Simulation summary

1. Ag<sub>3</sub>Cu<sub>3</sub>In<sub>2</sub> in R-3m, -1.5% (10-10) biaxial strain: DFT-r2SCAN cell parameter along the c axis 13.51 Å, ρ 9.607 g/cc, average nearest-neighbor distance 2.783 Å, shortest Cu nearest-neighbour distance 2.783 Å, longest Cu–neighbour distance in the first coordination sphere 2.897 Å, ε<sub>⊥</sub> (normal to the (10-10) plane) 1.984 %
2. AuO<sub>2</sub>Y in P6<sub>3</sub>/mmc, -3% strain applied along the [11-20] axis: DFT-PBEsol cell parameter along the c axis 12.06 Å, ρ 8.290 g/cc, average nearest-neighbor distance 2.068 Å, shortest Y nearest-neighbour distance 2.246 Å, longest Y–neighbour distance in the first coordination sphere 2.270 Å, ⟨ε<sub>⊥</sub>⟩ 0.756 %
3. CaIrRh<sub>3</sub>Sr in R3m, +1% (11-20) biaxial strain: DFT-r2SCAN cell parameter along the c axis 13.12 Å, ρ 9.363 g/cc, average nearest-neighbor distance 2.833 Å, shortest Ca nearest-neighbour distance 3.128 Å, longest Ca–neighbour distance in the first coordination sphere 3.333 Å, ε<sub>⊥</sub> (normal to the (11-20) plane) -0.917 %
4. PtLi in Pmmn: DFT-PBEsol (remark: doubtful) cell parameter along the c axis 5.080 Å
5. ZrClI3 in P63mc: HSE06+D3 (remark: doubtful: two programs disagree under rev-vdW-DF2) cell parameter along the c axis 7.103 Å
6. Fe<sub>2</sub>Ge<sub>2</sub>Yb in I4/mmm, FM ordering: DFT-r2SCAN cell parameter along the c axis 10.93 Å, ρ 8.608 g/cc; vs measured: Fe2Ge2Yb (CeAl2Ga2 type, I4/mmm): a = 3.924, c = 10.503 Å
7. Ti2Ag5 in I4/mmm, -1.5% uniaxial strain along [100]: DFT-r2SCAN cell parameter along the c axis 29.13 Å, ρ 8.791 g/cc, average nearest-neighbor distance 2.835 Å, shortest Ag nearest-neighbour distance 2.855 Å, longest Ag–neighbour distance in the first coordination sphere 2.948 Å, ⟨ε<sub>⊥</sub>⟩ 0.556 %
8. Al<sub>3</sub>Nb<sub>2</sub>Ni in P6<sub>3</sub>/mmc, +1.2% (10-10) biaxial strain: DFT-r2SCAN cell parameter along the c axis 7.881 Å, ρ 6.001 g/cc, average nearest-neighbor distance 2.593 Å, shortest Ni nearest-neighbour distance 2.462 Å, longest Ni–neighbour distance in the first coordination sphere 2.474 Å, ε<sub>⊥</sub> (normal to the (10-10) plane) -0.619 %
9. Al<sub>5</sub>Cu<sub>3</sub>NiRh in P4mm, +2% (100) biaxial strain: DFT-r2SCAN cell parameter along the c axis 14.73 Å, ρ 6.276 g/cc, average nearest-neighbor distance 2.546 Å, shortest Al nearest-neighbour distance 2.490 Å, longest Al–neighbour distance in the first coordination sphere 3.031 Å, ε<sub>⊥</sub> (normal to the (100) plane) -2.832 %
10. Al<sub>2</sub>C<sub>2</sub>TaTi<sub>3</sub> in P3m1, +0.75% (10-10) biaxial strain: DFT-r2SCAN cell parameter along the c axis 13.90 Å, ρ 5.922 g/cc, average nearest-neighbor distance 2.310 Å, shortest Ti nearest-neighbour distance 2.101 Å, longest Ti–neighbour distance in the first coordination sphere 2.121 Å, ε<sub>⊥</sub> (normal to the (10-10) plane) -0.327 %
11. L10 RhV, -1% strain applied along the [100] axis: DFT-r2SCAN cell parameter along the c axis 3.644 Å, ρ 9.577 g/cc, average nearest-neighbor distance 2.642 Å, shortest V nearest-neighbour distance 2.642 Å, longest V–neighbour distance in the first coordination sphere 2.719 Å, ⟨ε<sub>⊥</sub>⟩ 0.279 %; vs measured: unstrained RhV (P4/mmm): a = 2.749, c = 3.595 Å (diffraction)
12. CeBiTe in P4/nmm, -3% biaxial strain in the (100) plane: DFT-PBEsol cell parameter along the c axis 8.870 Å, ρ 9.183 g/cc, average nearest-neighbor distance 3.126 Å, shortest Bi nearest-neighbour distance 3.120 Å, longest Bi–neighbour distance in the first coordination sphere 3.393 Å, ε<sub>⊥</sub> (normal to the (100) plane) 2.840 %; vs measured: unstrained CeBiTe (P4/nmm): a = 4.459, c = 9.472 Å (single crystal, 298 K, single-crystal X-ray diffraction)
13. CrRh5 in P4/mmm, +1.2% uniaxial strain along [100]: DFT-r2SCAN cell parameter along the c axis 11.21 Å, ρ 11.65 g/cc, average nearest-neighbor distance 2.616 Å, shortest Cr nearest-neighbour distance 2.566 Å, longest Cr–neighbour distance in the first coordination sphere 2.701 Å, ⟨ε<sub>⊥</sub>⟩ -0.290 %
14. SnV in P6/mmm, -2% (10-10) biaxial strain: DFT-r2SCAN cell parameter along the c axis 4.530 Å, ρ 7.334 g/cc, average nearest-neighbor distance 2.694 Å, shortest V nearest-neighbour distance 2.665 Å, longest V–neighbour distance in the first coordination sphere 2.756 Å, ε<sub>⊥</sub> (normal to the (10-10) plane) 1.303 %
15. AlNiPdTi in P-6m2, +1% (10-10) biaxial strain: DFT-r2SCAN cell parameter along the c axis 8.055 Å, ρ 6.813 g/cc, average nearest-neighbor distance 2.501 Å, shortest Ti nearest-neighbour distance 2.656 Å, longest Ti–neighbour distance in the first coordination sphere 2.989 Å, ε<sub>⊥</sub> (normal to the (10-10) plane) -0.885 %
16. Au6CuAl2 in C2/m: DFT-r2SCAN (remark: doubtful) cell parameter along the c axis 7.665 Å